Simulation summary

Measurements on LiNbO3 (R3c) find a smallest direct gap of 4.12 eV (optical absorption). When paraelectric LiNbO3 is calculated with PBEsol, the calculated smallest direct gap is 2.591 eV.
We ran EAM (force field) on FePtPdNi (Pmmm, orthorhombic) ((100)-plane biaxial strain: -1.2%) and found that its volume is 12.8 Å³/atom.
We ran PBE on an atomically thin sheet of CdCoBr4 and found that its net moment is 0.50 μB/atom.
When WMo2 (P-3m1, trigonal) ([0001] axis strained uniaxially by -2.4%) is calculated with PBEsol, the mean transverse strain is 0.799 %.